crystal	symmetry	system	experiment	theory	calculated E_g [eV]
NaCuMnSe2	Cm	+1.6% biaxial strain in the (001) plane, other dimensions held	-	HSE06	1.74
BaCu2Se2	Pnma	-1.5% biaxial strain in the (001) plane	BaCu2Se2 (Pnma): optical gap = 1.8 eV (roughly, at room temperature, by optical transmission and diffuse reflectance, on a polycrystal)	HSE06	1.75